Fe2Co2In (R-3m)
functional: DFT-r2SCAN
density of states within about 0.2 eV of the Fermi level: 0.546 states/eV per atom
spin polarisation near the Fermi level: -47.35 %
shear modulus (Hill average): 72.69 GPa
Young's modulus (Hill average): 188.1 GPa
elastic constant C11: 280.6 GPa
elastic constant C12: 98.32 GPa

platinum silicide PtSi4 (Ccce, #68)
functional: DFT-PBEsol
density of states within about 0.2 eV of the Fermi level: 0.119 states/eV per atom

intermetallic PdAu5Ag4 (Cmmm, #65)
functional: DFT-r2SCAN
density of states within about 0.2 eV of the Fermi level: 0.250 states/eV per atom
shear modulus (Hill average): 27.00 GPa
Young's modulus (Hill average): 75.94 GPa
Poisson's ratio (Hill average): 0.406
longitudinal speed of sound in a polycrystal: 3.401 km/s
transverse speed of sound in a polycrystal: 1.351 km/s

BGaNSb (Cmm2, #35), in the unit cell of GaBNAs
functional: rVV10
density of states within about 0.2 eV of the Fermi level: 0.111 states/eV per atom

As3Ga4N (Pmm2, #25)
functional: DFT (LDA)
density of states within about 0.2 eV of the Fermi level: 0.030 states/eV per atom

niobium copper phosphide Nb6CuP2 (P-62m, #189), in the unit cell of Zr6CuP2
functional: DFT-HSE06
density of states within about 0.2 eV of the Fermi level: 0.755 states/eV per atom

dibarium ferrite (P4/mmm, #123)
functional: r2SCAN-L
remark: not the ground state
density of states within about 0.2 eV of the Fermi level: 0.469 states/eV per atom
spin polarisation near the Fermi level: -58.95 %
largest spin moment on one atom: 3.494 μB
observed: BaFeO2.5 (monoclinic vacancy-ordered perovskite, P21/c): ordered moment = 4.2 μB (for Fe, 300 K, neutron powder diffraction)

intermetallic TaCo6Cu (P4/mmm, #123)
functional: DFT-PBEsol
density of states within about 0.2 eV of the Fermi level: 1.024 states/eV per atom
spin polarisation near the Fermi level: -81.20 %
largest spin moment on one atom: 1.722 μB